First-principles data

tetragonal Cu₂GaBTe₄ in I-4, tetragonal / r2SCAN+D4 / volume: 24.1 Å³ per atom
monoclinic HfTeSe in C2/m, monoclinic / rVV10 / volume: 28.8 Å³ per atom
Be5STe4 in R3m, +2% biaxial strain in the (10-10) plane / GGA-PBEsol / volume: 21.0 Å³ per atom
trigonal Pb₂GeSe₂Te in P3m1, trigonal / GGA-PBEsol / volume: 27.7 Å³ per atom
monoclinic MgZnHgO₃ in P2/m, monoclinic / r2SCAN+D3(BJ)-ATM / volume: 11.8 Å³ per atom
rhombohedral BiAsSeTe₂ in R-3m, rhombohedral / rVV10 / volume: 30.8 Å³ per atom
trigonal BaZn₂N₂ in P-3m1, trigonal / HSE / volume: 14.7 Å³ per atom
trigonal CaMg₅As₄ in P-3m1, trigonal, (10-10) in-plane biaxial strain of -4.5% / DFT-LDA / volume: 20.1 Å³ per atom
A15 V₃Au in Pm-3n, cubic, (001) in-plane biaxial strain of +2.4% / OFR2 / volume: 14.5 Å³ per atom; vs experiment: unstrained V3Au (Pm-3m): volume 15.57 Å³/atom (diffraction)
NiSn in Pm-3m / HISS / volume: 15.5 Å³ per atom; vs experiment: NiSn (P63/mmc): volume 18.18 Å³/atom (diffraction)
tetragonal CsRbBr₂F₂ in I4mm, tetragonal / PET-MAD-S 1.6 (machine-learned potential) / volume: 29.0 Å³ per atom
tetragonal LaAgGa₂Al in I-4m2, tetragonal / r²SCAN / volume: 20.5 Å³ per atom
orthorhombic Ta₃As₅ in Cmcm, orthorhombic / optB88-vdW (remark: doubtful: this method may have relaxed the cell to another structure than the given one) / volume: 21.5 Å³ per atom
hexagonal close-packed metallic lead, initial space group C2/m / r²SCAN / volume: 31.0 Å³ per atom; vs experiment: volume 29.31 Å³/atom (diffraction)
tetragonal BaPtNiAs₂ in I-4m2, tetragonal / r2SCAN+rVV10 / volume: 21.1 Å³ per atom
tetragonal Ti₂Co in I4/mmm, tetragonal, under 4 GPa / r²SCAN / volume: 14.1 Å³ per atom; vs experiment: Ti2Co (Fd-3m) at ambient pressure: volume 12.70 Å³/atom (diffraction)